DFT results

When Ga3BN3P (Cm) is calculated with PET-OMat-S (machine-learned potential), the V/N is 12.1 Å³/atom.
When hafnium niobium nitride (HfNb3N2) (P4mm, No. 99) (at the lattice parameters of HfW3N2) is calculated with hybrid DFT (HSE06), the average DOS within approximately ±0.2 eV of the Fermi level is 0.475 states/eV per atom.
When plutonium oxide (PuO2) (I4_1/amd, No. 141) is calculated with DFT (r2SCAN), the highest spin moment of any atom is 4.211 μB.
Experimentally, unstrained LaMnGe (P4/nmm) has a = 4.254 Å. We ran DFT-PBEsol on lanthanum manganese germanide (LaMnGe) (P4/nmm, No. 129) (-2% [001] uniaxial strain) and found that its cell length a is 4.094 Å, its c lattice constant is 7.265 Å, its crystallographic density D_x is 7.268 g/cm3, its nearest-neighbor distance averaged over all atoms is 2.663 Å, its min. Mn–1NN distance is 2.468 Å and its maximum first-shell bond length around manganese is 2.468 Å.
We ran DFT-PBEsol on zirconium molybdenum germanide (Zr2MoGe2) (P4/mbm, No. 127) and found that its formation energy from the elements is -0.75 eV/atom.
When CrIr7 intermetallic (Fm-3m, No. 225) (+3% biaxial strain parallel to (111)) is calculated with DFT-PBEsol, the cell length a is 7.737 Å, the crystallographic density D_x is 20.07 g/cm3, the nearest-neighbor distance averaged over all atoms is 2.696 Å, the min. Cr–1NN distance is 2.696 Å, the maximum first-shell bond length around chromium is 2.775 Å and the strain along the (111) plane normal is -1.424 %.
When TaNbVO6 (Cm) (spins parallel) is calculated with DFT (r2SCAN), the highest spin moment of any atom is 2.082 μB.
We ran rev-vdW-DF2 on MoSn2S5Se (Cm) and found that its formation energy from the elements is -0.49 eV/atom.
When calcium magnesium tungsten oxide (Ca3MgW4O16) (C2, No. 5) is calculated with mTASK, the theoretical minimum vertical band gap is 4.504 eV.
When alpha-MnMoO4-type CrVO4 (at p = 4.5 GPa) is calculated with DFT-PBEsol, the magnetization M is 0.50 μB/atom.
We ran AK13 on AgGa2S3I (Cm, No. 8) (remark: doubtful) and found that its hole effective mass m_h* harmonically averaged over directions is 1.723 m_e.
When uranium iridium boride (UIr3B2) (P6/mmm, No. 191) (+1% [0001] uniaxial strain) is calculated with DFT-PBEsol, the average DOS within approximately ±0.2 eV of the Fermi level is 1.156 states/eV per atom, the spin polarization around the Fermi energy is 75.27 %, the highest spin moment of any atom is 1.782 μB, the total energy per atom referenced to zero strain is 0.790 meV per atom and the applied uniaxial stress (σ > 0 for tension) is 2.201 GPa.
When TiNiCl6 (P-31m) is calculated with r2SCAN+rVV10, the V/N is 23.0 Å³/atom.
We ran MACE-MPA-0 (machine-learned potential) on Ir7Ag intermetallic (Fm-3m, No. 225) and found that its V/N is 14.6 Å³/atom.
When Bi2Si2O7 (C2/m, No. 12) (+0.5% biaxial strain parallel to (001)) is calculated with G0W0+BSE, the refractive index at 589 nm including excitonic effects is 2.068.
When Cd7Se3Te4 (R3m, No. 160) is calculated with hybrid DFT (HSE06), the theoretical E_g is 1.03 eV.